First-principles data

## MoP2 in Cmc21, +0.75% uniaxial strain along [100]
DFT-r2SCAN results
lattice parameter a: 3.186 Å
b-axis lattice constant: 11.18 Å
lattice parameter c: 4.991 Å
mass per unit volume: 5.897 g/cm^3
mean nearest-neighbor separation: 2.268 Å
shortest bond length from P to its first coordination sphere: 2.159 Å
measured: MoP2 (Cmc21): a = 3.13, b = 11.12 Å (single crystal, single-crystal X-ray diffraction, on the paper's own axes)

## BeSn$_{2}$Te$_{4}$Zn in C2/m
DFT-PBEsol results
lattice parameter a: 14.03 Å
b-axis lattice constant: 4.101 Å
lattice parameter c: 7.180 Å
mass per unit volume: 6.715 g/cm^3
mean nearest-neighbor separation: 2.820 Å
lattice angle β of the conventional cell: 100.2 °

## C$_{8}$H$_{12}$ in C2/c, at a pressure of 2 GPa
r²SCAN+D3(BJ) results
lattice parameter a: 13.93 Å
b-axis lattice constant: 5.680 Å
lattice parameter c: 8.254 Å
mass per unit volume: 1.272 g/cm^3
mean nearest-neighbor separation: 1.124 Å
shortest bond length from C to its first coordination sphere: 1.079 Å
measured: C8H12 (C2/c): b = 6.072 Å (103 K, diffraction, on the paper's own axes)

## Hf$_{2}$N$_{2}$O in C2/m
DFT-r2SCAN results
lattice parameter a: 13.59 Å
b-axis lattice constant: 3.239 Å
lattice parameter c: 8.124 Å
mass per unit volume: 11.36 g/cm^3
mean nearest-neighbor separation: 2.114 Å
lattice angle β of the conventional cell: 100.4 °

## YCoIr4 in Cmmm, at 10 GPa
DFT-r2SCAN results
lattice parameter a: 5.253 Å
b-axis lattice constant: 8.570 Å
lattice parameter c: 4.194 Å
mass per unit volume: 16.12 g/cm^3
mean nearest-neighbor separation: 2.552 Å
shortest bond length from Co to its first coordination sphere: 2.455 Å

## Mn$_{2}$Zn$_{3}$Zr in P4/mmm, (001) in-plane biaxial strain of -3%
DFT-r2SCAN results
lattice parameter a: 3.025 Å
lattice parameter c: 10.07 Å
mass per unit volume: 7.154 g/cm^3
mean nearest-neighbor separation: 2.679 Å
shortest bond length from Zn to its first coordination sphere: 2.629 Å
strain perpendicular to the (001) plane: 4.515 %

## Br$_{4}$SW in P-1, at a pressure of 2 GPa
HSE06+D3 results
lattice parameter a: 6.259 Å
b-axis lattice constant: 6.990 Å
lattice parameter c: 8.158 Å
mass per unit volume: 5.489 g/cm^3
mean nearest-neighbor separation: 2.321 Å
shortest bond length from Br to its first coordination sphere: 2.421 Å
measured: Br4SW (P21/c) at ambient pressure: density = 5.06 g/cm³ (single crystal, X-ray density, X-ray diffraction)

## Al$_{3}$Cu$_{10}$Ni in P3m1, at a pressure of 12 GPa
DFT-r2SCAN results
lattice parameter a: 2.561 Å
lattice parameter c: 27.87 Å
mass per unit volume: 8.130 g/cm^3
mean nearest-neighbor separation: 2.473 Å
shortest bond length from Cu to its first coordination sphere: 2.440 Å
longest Cu–neighbour distance in the first coordination sphere: 2.561 Å

## AlCoIrMn in P4/nmm, +2.4% strain applied along the [001] axis
DFT-PBEsol results
lattice parameter a: 4.107 Å
lattice parameter c: 5.958 Å
mass per unit volume: 11.01 g/cm^3
mean nearest-neighbor separation: 2.524 Å
shortest bond length from Al to its first coordination sphere: 2.542 Å
longest Al–neighbour distance in the first coordination sphere: 2.563 Å

## BPt$_{4}$U in P6/mmm
DFT-PBEsol results
lattice parameter a: 5.351 Å
lattice parameter c: 7.657 Å
mass per unit volume: 18.00 g/cm^3
mean nearest-neighbor separation: 2.433 Å
shortest bond length from Pt to its first coordination sphere: 2.190 Å
longest Pt–neighbour distance in the first coordination sphere: 3.089 Å

## MoSeTe in Cm, -1% biaxial strain in the (100) plane
r²SCAN+rVV10 results
lattice parameter a: 28.22 Å
b-axis lattice constant: 3.390 Å
lattice parameter c: 5.866 Å
mass per unit volume: 7.300 g/cm^3
mean nearest-neighbor separation: 2.591 Å
shortest bond length from Te to its first coordination sphere: 2.700 Å

## AgBi$_{2}$ClS$_{3}$ in P2$_{1}$/m, (001) in-plane biaxial strain of -1%
DFT-PBEsol results
lattice parameter a: 7.566 Å
b-axis lattice constant: 3.928 Å
lattice parameter c: 10.81 Å
mass per unit volume: 6.978 g/cm^3
mean nearest-neighbor separation: 2.702 Å
shortest bond length from Bi to its first coordination sphere: 2.609 Å
measured: AgBi2ClS3 (P21/m): a = 7.765, b = 3.999, c = 10.829 Å (X-ray diffraction, on the paper's own axes)